| Crystal | Symmetry | System | Theory | Remark | Result | measured |
|---|---|---|---|---|---|---|
| rhombohedral TiF3 | - | - | OFR2 | in its own antiferromagnetic order | magnetic moment per atom 0.00 μB per atom | - |
| Bi2ZnB2O7 | Pba2 | - | DFT (PBE) | - | static dielectric constant 22.4 | static permittivity = 18.3 (orthorhombic, single crystal, 298 K, component eps33, constant stress) |
| tetragonal AuCsI3 perovskite | I4/mmm, No. 139 | - | vdW-DF2 | - | unit-cell parameter a 8.643 Å; length of lattice vector c 12.527 Å | a = 8.285, c = 12.085 Å (tetragonal distorted perovskite, single crystal, 298 K, single-crystal X-ray diffraction) |
| CsCl-type GaRu | - | - | revPBE+D3 | - | magnetic moment per atom 0.00 μB per atom | - |
| hexagonal close-packed Os | - | - | r2SCAN+D4 | - | average volume per atom 13.9 Å3/atom | volume = 13.99 Å³/atom (diffraction) |
| Bi2Ge3O9 | P63/m, No. 176 | - | HSEsol | - | average volume per atom 14.7 Å3/atom | volume = 14.86 Å³/atom (diffraction) |
| inverse Heusler CoFe2Si | - | - | DFT (PBE) | - | unit-cell parameter a 5.603 Å | a = 5.64 Å (polycrystal, 295 K, powder X-ray diffraction) |
| InBr | Cmcm | - | DFT (PBE) | - | calculated band gap E_g 1.28 eV | band gap = 2.13 eV (single crystal, 2 K, wavelength-modulated absorption) |
| ilmenite TiNiO3 | R-3, No. 148 | cell and ions relaxed in r2SCAN+U | PBEsol+DMFT at 600 K, paramagnetic | - | calculated band gap E_g 3.20 eV | - |
| B2 ZrRu | Pm-3m | - | SCAN | - | magnetic moment per atom 0.00 μB per atom | - |
| Ga2SrS4 | Fddd, No. 70 | - | rev-vdW-DF2 | - | average volume per atom 23.4 Å3/atom | - |
| ZnEu2Ge2OS6 | P-421m, No. 113 | - | rev-vdW-DF2 | - | calculated band gap E_g 0.00 eV | band gap = 2.35 eV (powder, diffuse reflectance) |
| C15 LaRu2 | Fd-3m | - | revTPSS | - | average volume per atom 18.4 Å3/atom | volume = 19.05 Å³/atom (diffraction) |
| monoclinic GaTe | C2/m, No. 12 | - | DFT (PBEsol) | the highest of several in any direction | longitudinal-optical (LO) phonon frequency at the Brillouin zone center 270 cm^-1 | - |
| LaFe4Sb12 | Im-3 | - | optB88-vdW | - | sound velocity, longitudinal 4.55 km s⁻¹; transverse sound velocity v_t 2.69 km s⁻¹; Debye temp. 311 K | longitudinal speed of sound = 4.6 km/s (skutterudite, 298 K, 99% dense), transverse speed of sound = 2.71 km/s (skutterudite, 298 K, 99% dense), Debye temperature = 315 K (skutterudite, 298 K, from elastic constants, 99% dense) |
| orthorhombic As2O5 | - | - | rev-vdW-DF2 | - | formation energy per atom -1.16 eV/atom | formation enthalpy = -221.1 kcal/mol, or -1.37 eV/atom (298 K) |
| MnGeAs2 | I-42d, No. 122 | - | DFT (PBE) | in its own antiferromagnetic order | magnetic moment per atom 0.00 μB per atom | - |
| chlorargyrite (AgCl) | - | - | hybrid DFT (HSE06) | - | formation energy per atom -0.59 eV/atom | formation enthalpy = -30.4 kcal/mol (298 K) |
| CoSb3 | Im-3 | - | vdW-DF2 | - | sound velocity, longitudinal 4.23 km s⁻¹; transverse sound velocity v_t 2.58 km s⁻¹; Debye temp. 284 K | longitudinal speed of sound = 4.76 km/s (skutterudite, 298 K, 99% dense), transverse speed of sound = 2.64 km/s (skutterudite, 298 K, 99.5% dense), Debye temperature = 307 K (skutterudite, 298 K, from elastic constants, 99.5% dense) |
| L12 Pt3Fe | Pm-3m, No. 221 | - | DFT (PBE) | in its own antiferromagnetic order | magnetic moment per atom 0.00 μB per atom | Fe0.25Pt0.75 (alloy, Fm-3m): saturation moment per atom = 0.94 μB (4.2 K, magnetization) |
| alpha-Li3BO3 | - | - | RPBE | - | electronic contribution to the dielectric constant 2.58 | - |
| skutterudite Ru4LaSb12 | - | - | vdW-DF-cx | - | K_0 105 GPa | bulk modulus = 98 GPa |
| ferroelectric LiNbO3 | R3c | - | r2SCAN0 | - | single-crystal elastic constant C33 260 GPa; single-crystal elastic constant C44 65.4 GPa; single-crystal elastic constant C66 79.2 GPa | C33 = 245 GPa (trigonal, single crystal, 298 K), C44 = 60 GPa (trigonal, 298 K), C66 = 72.8 GPa (single crystal) |
| rhombohedral perovskite CsGeBr3 | - | - | HSEsol | - | average volume per atom 34.7 Å3/atom | - |
| α-Sm | R-3m | - | rev-vdW-DF2 | - | sound velocity, longitudinal 3.03 km s⁻¹; transverse sound velocity v_t 1.75 km s⁻¹; Debye temp. 181 K | longitudinal speed of sound = 2.89 km/s, transverse speed of sound = 1.64 km/s, Debye temperature = 169 K (calorimetric) |
| anglesite (PbSO4) | Pnma, No. 62 | - | rVV10 | - | formation energy per atom -1.53 eV/atom | formation enthalpy = -219.9 kcal/mol (BaSO4 type, 298 K) |
| ErFeO3 | Pnma | - | PBE+D3 | - | static dielectric constant 50.2 | - |
| spinel Sn3N4 | Fd-3m, No. 227 | r2SCAN-optimized structure | AFQMC, under hydrostatic pressure | in a supercell of 14 atoms, carried to the infinite crystal by the RPA | K_0 212 GPa | bulk modulus = 149 GPa (γ, spinel, equation of state) |
| AlB2-type ZrB2 | - | - | BEEF-vdW | - | formation energy per atom -1.02 eV/atom | formation enthalpy = -326.6 kJ/mol (AlB2 type (C32)) |
| rock salt NaCl | Fm-3m, No. 225 | r2SCAN-optimized structure | r2SCANh | - | calculated band gap E_g 6.68 eV | band gap = 8.5 eV (NaCl structure, approximate value) |
| SmCrO3 | Pnma | - | optB86b-vdW | in its own antiferromagnetic order; 4f moments left out | magnetic moment per atom 0.00 μB per atom | - |
| C15 Cr2Nb | Fd-3m, No. 227 | - | DFT (PBE) | - | average volume per atom 14.0 Å3/atom | volume = 14.13 Å³/atom (diffraction) |